Simulation summary

* Rb2NaCrF6 (Fm-3m): PBE+U volume 15.9 Å³/atom; vs experiment: volume 14.91 Å³/atom (diffraction)
* CoNi2Al3 (P21/m, monoclinic): PET-OMat-S (machine-learned potential) volume 11.9 Å³/atom
* HoBi (Fm-3m, cubic): SevenNet-l3i5 (machine-learned potential) (remark: not the ground state) volume 31.5 Å³/atom; vs experiment: volume 30.20 Å³/atom (diffraction)
* GaAlSbBi (Pmm2, orthorhombic): PET-MAD-S 1.6 (machine-learned potential) volume 30.7 Å³/atom
* Ta3Nb3V2N8 (P3m1), -3% uniaxial strain along [11-20]: MACE-MPA-0 (machine-learned potential) volume 10.3 Å³/atom
* Na3Cl2Br (P-6m2): PBE+D3(BJ) volume 23.3 Å³/atom
* Pb2Hf2N3F3 (Pmmm, orthorhombic): PET-OMat-S (machine-learned potential) volume 15.1 Å³/atom
* Mg7V (I4/mmm, tetragonal), -2.4% (110) biaxial strain: PET-OMat-S (machine-learned potential) (remark: doubtful) volume 21.1 Å³/atom
* MgSn5O6 (Pm, monoclinic), at 5 GPa: r2SCAN+D3(BJ) volume 16.1 Å³/atom
* Ta3AlC2 MAX phase, -1% (0001) biaxial strain: DFT (PBEsol) volume 12.9 Å³/atom; vs experiment: unstrained Ta3AlC2 (P63/mmc): volume 13.32 Å³/atom (293 K, diffraction)
* BaAlGeH (P3m1, trigonal): RPBE volume 22.6 Å³/atom; vs experiment: volume 21.32 Å³/atom (300 K, diffraction)
* Mo3Ag (P2/m, monoclinic): PET-MAD-S 1.6 (machine-learned potential) volume 16.0 Å³/atom